First-principles data

Measurements on MgNb2O6 (Pbcn) find an optical gap of 4.2 eV (single crystal, 15 K, optical absorption edge). At the HSE level, MgNb2O6 (P42/mnm) shows a computed direct band gap of 3.62 eV. According to HSE, YP5 (P21/m, no. 11) has a computed direct band gap of 1.36 eV and a computed fundamental gap including spin–orbit effects of 0.70 eV. According to r²SCAN, Ca6TaO8 (Fm-3m, no. 225) (remark: the magnetic order is undecided) has a maximum magnetic moment on an individual atom of 0.07 μ_B, a saturation magnetization of 0.01 T and a modulus of the electron spin polarization P(EF) of 19 %. According to HSE06 with spin-orbit coupling where it matters, at 300 K, CdInSbTe (Pmn21, no. 31) (carriers: holes) has a hole density-of-states effective mass (HSE06) of 0.34 m₀. At the r²SCAN level, Ni7PdSi8 (P-1, no. 2) shows a mean atomic volume of 12.3 Å³ per atom. At the r²SCAN level, SrCa2F6 (I4/mmm) shows a bulk modulus of 84 GPa. At the band alignment in G0W0 (on r²SCAN's bands) level, a (101) slab of Na2HgTe2 (Ibam, no. 72) (atoms: as cut) shows an ionization energy (G0W0) of 5.38 eV and an EA (G0W0) of 3.81 eV. According to r²SCAN, a (100) slab of YInN2 (Pna21, no. 33) has a surface formation energy of 1.34 J m⁻². According to r²SCAN, a (100) slab of LiPd6Pt (Fm-3m, no. 225) has a surface formation energy of 1.75 J m⁻². At the a hydrogen-like model (on r²SCAN+rVV10's band mass) level, Na at an interstitial site (Na_i) in AgCuIn2Te2Se2 (C2, no. 5) (remark: a hydrogen-like estimate) shows a donor energy level below the bottom of the conduction band of 0.01 eV and a depth of the deepest CTL from the closest band edge of 0.01 eV. At the r²SCAN+rVV10 level, HgGaSbTe (R3m) shows a mean linear thermal expansion coefficient at room temperature within the full quasi-harmonic approximation (r2SCAN) of 6.1 ppm/K and a proportion of the positive part of the thermal expansion coefficient α at room temperature cancelled by phonons with Grüneisen parameter γ < 0, from the r2SCAN functional of 35 %. At the r²SCAN level, AgCuHgGeTe4 (I-4, no. 82) shows a density of 6.53 g/cm³, a ΔE vs. competing phases of 2 meV/atom and an E_coh per atom of 2.66 eV atom⁻¹. According to r²SCAN+rVV10, the (100) surface of Y2MoTe3O12 (Pnma) has a valence band maximum below the vacuum level of 6.96 eV. At the r²SCAN level, V64IrSi31C32 (P-6m2, no. 187) (nonmagnetic calculation) shows a density of 5.45 g/cm³, an E_coh per atom of 6.01 eV atom⁻¹ and a density of states at the Fermi level of 0.53 per eV per atom. According to r²SCAN+rVV10, a (22-1) slab of AsTe16Se7O56 (Cm, no. 8) has a surface formation energy of 0.47 J m⁻². According to r²SCAN, Hf3AuN (Cmcm, no. 63) has a net magnetization of 0.00 μB/atom. At the r²SCAN level, a (121) slab of La3Pd4Zn4 (Immm, no. 71) shows a surface formation energy of 0.98 J m⁻². According to r²SCAN, In2TeO6 (P42/mnm) has a density of 6.77 g/cm³, a ΔE vs. competing phases of 24 meV/atom and an E_coh per atom of 4.24 eV atom⁻¹. When Cu2O (Pn-3m) is measured, the bulk modulus is 110 GPa (cuprite, 300 K, adiabatic). According to r²SCAN+U, cuprite Cu2O has a bulk modulus of 120 GPa. According to RPBE, a (001) slab of orthorhombic Y3Ge5 (remark: on the second side of (001), next to Ge and Y, at a higher saddle than the lowest, with the bond at 1.25 Å) has an ETS for N2 dissociation in RPBE of 1.481 eV. At the r²SCAN level, CrNi6In (P4/mmm, no. 123) shows a density of 9.17 g/cm³, a ΔE vs. competing phases of 48 meV/atom, an E_coh per atom of 4.23 eV atom⁻¹ and a density of states at the Fermi level of 0.99 per eV per atom. In the lab, YbMnO3 (P63cm) shows an optical gap of 1.35 eV (powder, absorption edge). According to HSE, YbMnO3 (Pnma) has a computed VBM–CBM gap of 0.29 eV. At the r²SCAN level, a (100) slab of Ca3AlAs3 (Pnma, no. 62) shows a valence band maximum below the vacuum level of 3.53 eV. At the r²SCAN level, BiGeTe3 (P-31m, no. 162) (elements: Ge and Te) shows a formation energy E_f of the most favorable Ge–Te swap defect of 2.85 eV.